β-InI3: calculated and measured properties

### Band gap
| source | value | notes |
|---|---|---|
| r²SCAN+rVV10 | 2.50 eV | calculated |
| HSE06 | 3.06 eV | calculated |
| HSE06@PBE | 3.03 eV | calculated |
| LDA | 1.73 eV | calculated |
| r2SCAN | 2.67 eV | calculated |
| PBE0 | 3.64 eV | calculated |
| rev-vdW-DF2 | 1.84 eV | calculated |
| r²SCAN+D3(BJ) | 2.56 eV | calculated |
| lab | 2.71 eV | powder, diffuse reflectance |